| Crystal | Symmetry | Case | Method | Remark | Result | lab value |
|---|---|---|---|---|---|---|
| wurtzite AlP | - | -0.8% biaxial strain parallel to (0001) | PET-OMat-S (machine-learned potential) | - | lattice thermal conductivity (κxx + κyy + κzz)/3 at room temperature 80.08 W m-1 K-1; phonon thermal conductivity perpendicular to the c-axis at room temperature 80.89 W m-1 K-1; c-axis phonon thermal conductivity κph at room temperature 78.45 W m-1 K-1; κl,avg (300 K, no isotope scattering) 80.08 W m-1 K-1 | unstrained AlP (F-43m): thermal conductivity 0.9 W/(cm K) (300 K); unstrained AlP (cubic, F-43m): thermal conductivity 92 W/(m K); unstrained AlP (zincblende, F-43m): thermal conductivity 90 W/(m K) (298 K) |
| W2Re2S7Se | P3m1 | - | rVV10 | - | bulk modulus B0 49 GPa | - |
| tetragonal Ge | No. 96 | -1.5% biaxial strain parallel to (001) | DFT (LDA) | - | E(ε) − E(0) 5.097 meV per atom; mean in-plane normal stress in the tension-positive convention -2.683 GPa | - |
| orthorhombic Sn2MgS2Se | No. 71 | - | DFT-PBEsol | - | average volume per atom 22.7 Å³/atom | - |
| SrMg2Bi2 | I4/mmm | - | DFT (LDA) | - | reflectance R at λ = 589 nm 52.43 %; real part of the complex refractive index at 589 nm 5.045; optical extinction coefficient at a wavelength of 589 nm 2.425; real part of the complex refractive index at 193 nm 0.525; optical extinction coefficient at a wavelength of 193 nm 1.913 | - |
| hexagonal Ga3NiIr2Ti3 | No. 189 | - | DFT (LDA) | - | N(E) within ~0.2 eV of EF 0.370 states/eV per atom | - |
| RhPt2Sn2 | P-3m1 | - | DFT-HSE06 | - | lowest optical-branch frequency at the BZ center (negative for an imaginary mode) 48.16 cm-1 | - |
| 4H-SiC | - | -1.5% biaxial strain parallel to (11-20) | GFN1-xTB (tight binding) | - | E(ε) − E(0) 7.358 meV per atom; mean in-plane normal stress in the tension-positive convention -7.060 GPa | - |
| trigonal Ru2SrO6 | No. 162 | +1.6% biaxial strain parallel to (10-10) | DFT-r2SCAN | without LO-TO splitting | highest phonon wavenumber at q = 0 (without LO–TO splitting) 661 cm-1 | unstrained Ru2SrO6 (layered hexagonal, Ru honeycomb, P-31m): highest zone-centre phonon 632.5 cm⁻¹ (powder, 300 K, polarized Raman) |
| Sr2Rh3Sn | R-3m | - | DFT-PBEsol | - | (ρλ)_ab 18.86 10⁻¹⁶ Ω m²; ρ0λ along c 12.14 10⁻¹⁶ Ω m²; Poisson's ratio (Voigt–Reuss–Hill average) 0.312; polycrystalline P-wave velocity 4.444 km s⁻¹; S-wave velocity of the polycrystalline material 2.325 km s⁻¹; Debye temperature ΘD from the average sound velocity 285.2 K | - |
| metacinnabar (HgS) | - | - | DFT-PBEsol | - | average volume per atom 25.4 Å³/atom | volume 25.05 Å³/atom (diffraction) |
| tetragonal Zn3Zr4Hf | No. 123 | - | DFT-PBEsol | - | unit-cell edge length a 3.136 Å; c-axis length 15.41 Å; mass density 8.105 g/cm3; mean NN distance 2.907 Å | - |